First-principles data

crystal, space group, functional, ratio of bulk to shear moduli (K/G), P-wave velocity V_P [km/s], shear-wave speed c_s [km/s], mean sound velocity v_m [km/s], characteristic Debye temperature Θ [K], theoretical minimum κ_L [W/(m·K)], experiment
SrAlTaO5, C2/c, r²SCAN, 2.02, 6.03, 3.29, 3.67, 461, 1.3, -
Fe2SiO4 olivine, -, r2SCAN+U, 3.01, 6.75, 3.24, 3.64, 487, 1.5, "longitudinal speed of sound 6.74 km/s (olivine structure, polycrystal, bulk density 4.31 g/cm3), transverse speed of sound 3.42 km/s (olivine structure, polycrystal, bulk density 4.287 g/cm3), mean speed of sound 3.786 km/s (measured elastic constants), Debye temperature 700 K (olivine, calorimetric, approximate value)"